With DFT-r2SCAN, we obtain for Rh2HfSi(110) surface (Fm-3m) a workfunction of 4.1 eV. With Boltzmann equation in r2SCAN+rVV10, with K's mass set to 204.4, we obtain for KYTe2 (R-3m) (temperature: 300, mass of: K, mass: 204.4) an off-diagonal share of the phonon thermal conductivity at 300 K from r2SCAN Boltzmann transport with one atomic species assigned a different mass of 2.69 %, a four-phonon scattering fraction for heat-carrying modes at 300 K from the Boltzmann transport equation with r2SCAN and an altered atomic mass for one element of 9.6 %, a κ-weighted median phonon MFP at 300 K with mass substitution on one element (Boltzmann transport, r2SCAN meta-GGA) of 17.6 nm, a r2SCAN phonon thermal conductivity in the a direction at 300 K from Boltzmann transport theory with one element's mass artificially altered of 2.15 W/mK, a κl,b (300 K, BTE, r2SCAN, mass substitution on one element) of 2.15 W/mK and a κL along c at 300 K (r2SCAN BTE, mass of one atomic species changed) of 1.64 W/mK. With DFT-r2SCAN, we obtain for CaPd4Ge2 (P42/mnm) a G of 39 GPa and an E of 107 GPa. Calculations on BaSrZrSnO6 (F-43m) with G₀W₀@r2SCAN yield a G₀W₀ conduction-band complexity factor of 1, a G0W0 electron effective mass along the lightest direction of 0.35 m₀, an electron effective mass m* from one-shot GW along the axis of largest mass of 0.35 m₀, an assured Fermi surface complexity factor for electrons from G0W0 of 1 and an assured electron density-of-states effective mass (G0W0) of 0.34 m₀. Experimentally, ZrS2 (P-3m1) has a band gap of 1.68 eV (C6, indirect). Calculations on 1T-ZrS2 (P-3m1) with r2SCAN+D4 yield a calculated energy gap of 1.2 eV. Calculations on Ag2BeSiTe4 (I-4) with HSE06+D3 yield a calculated energy gap of 1.8 eV. With Boltzmann equation in r2SCAN, we obtain for Ag2HgGeTe3Se (Cm) a mean relative phonon linewidth at 300 K (r2SCAN) of 9.8 %. With DFT-r2SCAN, we obtain for Sr6N3ClF2 (P-3m1) a volume of 20 A^3/atom. With r2SCAN+U, we obtain for Sr18Ni13O42 (P1) an E_form of -2.0 eV per atom. With DFT-PBEsol, we obtain for InNb3N4 (Pm-3m) a G of 43 GPa and an E of 123 GPa. Calculations on Sc2NiS (R-3m) with DFT-r2SCAN yield a spin polarization of the current (negative for minority spin) of 0.00 %, a ħω_p (minimum over directions) of 2.34 eV, a ħω_p (largest principal component) of 3.41 eV, a ρλ figure of merit of 17.0 10⁻¹⁶ Ω m², a ρ0λ along the optimal transport axis of 14.9 10⁻¹⁶ Ω m² and a product of bulk resistivity and mean free path along the least favourable axis of 24.1 10⁻¹⁶ Ω m². With a model fitted to full electron-phonon transport (PBEsol, on bands fitted to HSE06's), we obtain for ScAlCO (P63mc) a highest direction-averaged hole power factor (PF), modeled by a fit to full matrix elements of 13 μW/(cm K²). Calculations on Hf3GaO (Cmcm) with DFT-r2SCAN yield a G of 74 GPa and an E of 193 GPa. In the lab, GdTaO4 (P2/c) shows a volume of 12.61 Å³/atom (diffraction). Calculations on M'-type GdTaO4 with DFT-HSE06 yield a volume of 13 A^3/atom. Calculations on the (10-11) surface of Y7Rh3 (P63mc) with DFT-r2SCAN yield an E_surf of 1.1 J/m2. Calculations on CeV2O5 (Pbam) with DFT-r2SCAN yield a theoretical density of 5.64 g cm⁻³, a decomposition energy ΔEd (compound minus competing phases) of -10 meV atom⁻¹ and a cohesive energy of 6.51 eV per atom.